Computed values

Cs3Ag2Cl3IBr [I-4m2, no. 119] / PBEsol / hole conductivity effective mass (directional harmonic mean): 0.694 m0
Rh3Te4 [R-3m] / rev-vdW-DF2 / formation energy from the elements: -0.23 eV atom⁻¹
strontium tungsten oxide (SrWO4) [I41/amd, no. 141], on the lattice of BaWO4 / SevenNet-0 (machine-learned potential) / VRH shear modulus G: 11.62 GPa / Young's modulus (Voigt–Reuss–Hill average): 30.12 GPa / elastic stiffness constant C11: 41.78 GPa / elastic stiffness constant C12: 3.12 GPa / elastic stiffness constant C13: 21.49 GPa / elastic stiffness constant C33: 65.97 GPa
rock-salt gallium mononitride [Fm-3m, no. 225] / PBEsol / volume per atom: 9.4 Å^3/atom; vs observed: GaN (P63mc): volume = 11.52 Å³/atom (diffraction)
NbRu3 [I4/mmm, no. 139] / PBEsol / formation energy from the elements: -0.07 eV atom⁻¹
Be3MoN3 [Cmcm, no. 63] / r2SCAN / volume per atom: 10.1 Å^3/atom
Ag7Ni2 [Fmmm] / EAM (force field) / VRH shear modulus G: 37.69 GPa / Young's modulus (Voigt–Reuss–Hill average): 101.9 GPa / energy difference ΔE with respect to the I4/mmm phase: 8.58 meV/atom / ν_VRH: 0.352 / longitudinal wave velocity of the polycrystalline aggregate: 4.052 km s⁻¹ / aggregate shear-wave velocity VS: 1.936 km s⁻¹
CrO2 [R3m] / LDA (remark: doubtful: the gap is so narrow that the bands may be crossed or inverted) / theoretical band gap Eg: 0.09 eV
Mg4IrCu3 [P4/mmm, no. 123] / SevenNet-0 (machine-learned potential) / elastic stiffness constant C44: 44.48 GPa / ν_VRH: 0.385 / longitudinal wave velocity of the polycrystalline aggregate: 4.229 km s⁻¹ / aggregate shear-wave velocity VS: 1.826 km s⁻¹ / elastic-constant Debye temperature TD: 246.7 K
Ta2HfS2Se4 [P3m1, no. 156], at 4 GPa / r2SCAN+rVV10 / theoretical band gap Eg: 0.00 eV
Mg2CdSnSe4 [Pmmm] / SevenNet-l3i5 (machine-learned potential) / total-energy difference E − E(ordered Pmm2): 9.124 meV/atom
ordered Zr1.5Ti1.5TaN [Fmmm, no. 69] / r2SCAN+SOC / theoretical band gap Eg: 0.00 eV